First-principles data

At the PBE level, the (110) surface of beta-Mn2V2O7 (C2/m) (5.1 Å film) shows a calculated band gap of 1.14 eV. As measured, bulk Mn2V2O7 (beta, monoclinic thortveitite-like, C2/m) has a band gap of 1.75 eV (powder, UV-vis diffuse reflectance).
According to HSE06@PBE, the (11-20) surface of Ca3S2Se (P-6m2) (4.0 Å film) has a calculated band gap of 3.74 eV.
At the PBE level, triclinic ordered Si1.5Ge0.5N2O (P1, #1) shows a calculated band gap of 4.06 eV.
At the HSE06@PBE level, rhombohedral aluminum oxide (R3m, #160) shows a calculated band gap of 5.92 eV. Experiment gives Al2O3 (α, R-3c) a band gap of 8.8 eV (direct).
At the PW91 level, the (0001) surface of Cu2Al3 (P-3m1) (10.0 Å film) shows a calculated band gap of 0.00 eV.
According to PBE, a (001) thin film of iron monosilicide (approximately 9 Å thick, with Ru on the outermost Fe sites) has a calculated band gap of 0.00 eV.
At the HSE06@PBE level, Mg3CdZn4Se8 (P3m1) shows a calculated band gap of 2.26 eV.
According to PBEsol, a (010) slab of orthorhombic ordered Hf0.5Ti0.5Si (Pmc21, #26) (15.4-Å-thick slab) has a calculated band gap of 0.00 eV.
According to PBEsol0, Zn2SSe (P-4m2) has a calculated band gap of 3.39 eV.
At the PBE0@PBE level, an ultrathin sheet of 2H-tin(IV) sulfide (P-3m1, #164) (4-layer-thick film) shows a calculated band gap of 2.89 eV. When SnS2 (P-3m1) is measured, the band gap is 2.27 eV (monolayer).
At the PBE0@PBE level, 4H-SiC (P63mc) shows a calculated band gap of 3.80 eV. When it is measured, the band gap is 3.26 eV (4H, indirect).
At the WC level, a (100) slab of tetragonal In2AlSb3 (I-4m2, #119) (6.8-Å-thick slab) (remark: doubtful: so small a gap may close between the k-points) shows a calculated band gap of 0.04 eV.
At the LDA level, the (110) surface of L10 MnGa (P4/mmm) (9.4 Å film) shows a calculated band gap of 0.00 eV.
At the vdW-DF-C09 level, a (100) thin film of magnesium metasilicate (slab thickness of about 12 Å, indexed in the ordered cell, O atoms nearest the surface replaced with S) shows a calculated band gap of 2.52 eV.
According to HSE06@PBE, a (010) slab of monoclinic Sn2Ge4Se3Te3 (Cm, #8) (6.3-Å-thick slab) has a calculated band gap of 0.93 eV.
According to PBE, a (010) slab of monoclinic IrPtGeSi (P21/m, #11) (7.3-Å-thick slab) has a calculated band gap of 0.00 eV.
At the PBE level, a (110) thin film of indium(III) antimonide (approximately 9 Å thick, with P on the outermost Sb sites) shows a calculated band gap of 0.47 eV.
At the HSE06 level, rhombohedral GeSb2Se2Te2 (R3m, #160) shows a calculated band gap of 0.49 eV.
According to r2SCAN0, monoclinic ordered BaSi0.5Ge0.5O3 (P21, #4) has a calculated band gap of 6.87 eV.
According to LDA, the (100) surface of SrPd2P2 (I4/mmm) (6.3 Å film) has a calculated band gap of 0.00 eV. Measurements on bulk SrPd2P2 (I4/mmm) find a band gap of 0 eV (a metal, no gap).
According to HSE06@PBE, a (0001) slab of rhombohedral GaAlO3 (R-3, #148) (4.4-Å-thick slab) has a calculated band gap of 4.56 eV. Experiment gives GaAlO3 (alloy, R-3c) a band gap of 6.45 eV (film, XPS energy-loss onset).
According to HSE06+D3(BJ), a (10-11) slab of ilmenite-type sodium niobium oxide (R-3, #148) (17.9-Å-thick slab) has a calculated band gap of 5.35 eV. In experiments on bulk NaNbO3 (Pbcm), the band gap is 3.78 eV (295 K, spectroscopic ellipsometry).
At the r²SCAN level, orthorhombic B5N2P3 (Imm2, #44) shows a calculated band gap of 0.79 eV.
According to PBEsol0, tetragonal CsPbBr2Cl (P4/mmm, #123) has a calculated band gap of 2.66 eV. Experiment gives CsPbBr2Cl (alloy, Pnma) a band gap of 2.59 eV.
At the PBE+rVV10L level, an ultrathin sheet of 1T-hafnium disulphide (3-layer-thick film) shows a calculated band gap of 1.19 eV. Measurements on bulk HfS2 (P-3m1) find a band gap of 1.9 eV.
According to PBE0@PBE, a (010) slab of monoclinic ordered Cd0.5Zn0.5Se0.75Te0.25 (Cm, #8) (6.3-Å-thick slab) has a calculated band gap of 3.35 eV.
According to r2SCAN+rVV10, a (11-20) slab of rhombohedral NaMoSO (R3m, #160) (7.6-Å-thick slab) (remark: doubtful: the cells may differ in a second way, such as a distortion that only some of them made, so their differences needn't come from the stated change) has a calculated band gap of 0.00 eV.
According to HSE06@PBE, a (010) slab of monoclinic InGaS3 (Cm, #8) (5.8-Å-thick slab) has a calculated band gap of 2.97 eV. As measured, bulk InGaS3 (P61) has a band gap of 2.73 eV (imaging spectroscopic ellipsometry).
At the PBE level, a (010) slab of orthorhombic Pb3HgSeTe3 (Amm2, #38) (6.1-Å-thick slab) shows a calculated band gap of 0.71 eV.
According to HSE06, orthorhombic zinc silicon nitride has a calculated band gap of 4.69 eV.
According to r2SCAN+D3(BJ)-ATM, trigonal Al2NP (P3m1, #156) has a calculated band gap of 0.00 eV.
At the HSE06@PBE level, a sheet of PbBrI (R3m) (2 layers) shows a calculated band gap of 3.27 eV.